Calculated properties

crystal  space group  theory  remark  result  expt.
W$_{7}$Ti  #229  DFT-r2SCAN  metallic, and in good metals electrons carry most of the heat  electronic thermal conductivity by Wiedemann Franz at 300 K 130 W/(m K); bulk over shear modulus 2.22; longitudinal sound speed 5.19 km/s; transverse sound speed 2.75 km/s; mean sound speed 3.08 km/s; Debye temperature 365 K; minimum lattice thermal conductivity 0.94 W/(m K)  -
TiTe$_{4}$  #124  r²SCAN+rVV10  metallic, and in good metals electrons carry most of the heat  electronic thermal conductivity by Wiedemann Franz at 300 K (r2SCAN) 7.6 W/(m K); bulk over shear modulus 1.45; longitudinal sound speed 3.21 km/s; transverse sound speed 1.93 km/s; mean sound speed 2.13 km/s; Debye temperature 206 K; minimum lattice thermal conductivity 0.41 W/(m K)  -
Hf4AuGeC2  P-6m2  DFT-r2SCAN  metallic, and in good metals electrons carry most of the heat  electronic thermal conductivity by Wiedemann Franz at 300 K (PBEsol) 24 W/(m K); bulk over shear modulus 2.01; longitudinal sound speed 4.64 km/s; transverse sound speed 2.54 km/s; mean sound speed 2.83 km/s; Debye temperature 334 K; minimum lattice thermal conductivity 0.85 W/(m K)  -
GaAgSc  #44  DFT-r2SCAN  metallic, and in good metals electrons carry most of the heat  electronic thermal conductivity by Wiedemann Franz at 300 K 31 W/(m K); bulk over shear modulus 1.87; longitudinal sound speed 4.90 km/s; transverse sound speed 2.74 km/s; mean sound speed 3.05 km/s; Debye temperature 343 K; minimum lattice thermal conductivity 0.83 W/(m K)  -
Sc$_{2}$LaS$_{3}$  #164  DFT-r2SCAN  metallic, and in good metals electrons carry most of the heat  electronic thermal conductivity by Wiedemann Franz at 300 K 26 W/(m K); bulk over shear modulus 1.87; longitudinal sound speed 6.05 km/s; transverse sound speed 3.38 km/s; mean sound speed 3.76 km/s; Debye temperature 412 K; minimum lattice thermal conductivity 0.96 W/(m K)  -
AlMoSi  #153  DFT-r2SCAN  metallic, and in good metals electrons carry most of the heat  electronic thermal conductivity by Wiedemann Franz at 300 K 16 W/(m K); bulk over shear modulus 1.44; longitudinal sound speed 7.88 km/s; transverse sound speed 4.73 km/s; mean sound speed 5.23 km/s; Debye temperature 644 K; minimum lattice thermal conductivity 1.6 W/(m K)  -
Mo$_{2}$Zr$_{2}$C$_{3}$  #12  DFT-r2SCAN  metallic, and in good metals electrons carry most of the heat  electronic thermal conductivity by Wiedemann Franz at 300 K 23 W/(m K); bulk over shear modulus 1.88; longitudinal sound speed 7.07 km/s; transverse sound speed 3.94 km/s; mean sound speed 4.39 km/s; Debye temperature 554 K; minimum lattice thermal conductivity 1.5 W/(m K)  -
Ru$_{2}$YLaSi$_{2}$  #99  DFT-r2SCAN  metallic, and in good metals electrons carry most of the heat  electronic thermal conductivity by Wiedemann Franz at 300 K 9.3 W/(m K); bulk over shear modulus 1.71; longitudinal sound speed 4.82 km/s; transverse sound speed 2.76 km/s; mean sound speed 3.07 km/s; Debye temperature 334 K; minimum lattice thermal conductivity 0.77 W/(m K)  -
Sc2SbTe  P4/mmm  r²SCAN+rVV10  metallic, and in good metals electrons carry most of the heat  electronic thermal conductivity by Wiedemann Franz at 300 K (r2SCAN) 28 W/(m K); bulk over shear modulus 1.69; longitudinal sound speed 4.80 km/s; transverse sound speed 2.76 km/s; mean sound speed 3.06 km/s; Debye temperature 312 K; minimum lattice thermal conductivity 0.67 W/(m K)  -
MgGe2  R-3m  DFT-r2SCAN  metallic, and in good metals electrons carry most of the heat  electronic thermal conductivity by Wiedemann Franz at 300 K (PBEsol) 20 W/(m K); bulk over shear modulus 1.85; longitudinal sound speed 4.74 km/s; transverse sound speed 2.66 km/s; mean sound speed 2.96 km/s; Debye temperature 321 K; minimum lattice thermal conductivity 0.74 W/(m K)  -
AuPdSr$_{2}$As$_{2}$  #187  DFT-r2SCAN  metallic, and in good metals electrons carry most of the heat  electronic thermal conductivity by Wiedemann Franz at 300 K 38 W/(m K); bulk over shear modulus 1.98; longitudinal sound speed 3.95 km/s; transverse sound speed 2.17 km/s; mean sound speed 2.42 km/s; Debye temperature 249 K; minimum lattice thermal conductivity 0.55 W/(m K)  -
Ni$_{3}$La$_{2}$P$_{4}$  #115  DFT-r2SCAN  metallic, and in good metals electrons carry most of the heat  electronic thermal conductivity by Wiedemann Franz at 300 K 15 W/(m K); bulk over shear modulus 1.63; longitudinal sound speed 5.99 km/s; transverse sound speed 3.48 km/s; mean sound speed 3.86 km/s; Debye temperature 450 K; minimum lattice thermal conductivity 1.1 W/(m K)  -
Zr$_{3}$MgN  #47  DFT-r2SCAN  metallic, and in good metals electrons carry most of the heat  electronic thermal conductivity by Wiedemann Franz at 300 K 20 W/(m K); bulk over shear modulus 2.44; longitudinal sound speed 5.40 km/s; transverse sound speed 2.78 km/s; mean sound speed 3.11 km/s; Debye temperature 346 K; minimum lattice thermal conductivity 0.85 W/(m K)  -
ZnCuY  #12  DFT-r2SCAN  metallic, and in good metals electrons carry most of the heat  electronic thermal conductivity by Wiedemann Franz at 300 K 21 W/(m K); bulk over shear modulus 3.17; longitudinal sound speed 4.24 km/s; transverse sound speed 2.00 km/s; mean sound speed 2.25 km/s; Debye temperature 253 K; minimum lattice thermal conductivity 0.65 W/(m K)  -
ZrHfN$_{2}$  #166  DFT-r2SCAN  metallic, and in good metals electrons carry most of the heat  electronic thermal conductivity by Wiedemann Franz at 300 K 39 W/(m K); bulk over shear modulus 1.67; longitudinal sound speed 6.82 km/s; transverse sound speed 3.93 km/s; mean sound speed 4.36 km/s; Debye temperature 570 K; minimum lattice thermal conductivity 1.6 W/(m K)  -
full-Heusler Pd$_{2}$MgSb  -  DFT-r2SCAN  metallic, and in good metals electrons carry most of the heat  electronic thermal conductivity by Wiedemann Franz at 300 K 25 W/(m K); bulk over shear modulus 3.87; longitudinal sound speed 4.28 km/s; transverse sound speed 1.87 km/s; mean sound speed 2.12 km/s; Debye temperature 245 K; minimum lattice thermal conductivity 0.67 W/(m K)  Debye temperature 201 K (full Heusler (MnCu2Al type), ceramic, calorimetric, low-temperature heat capacity)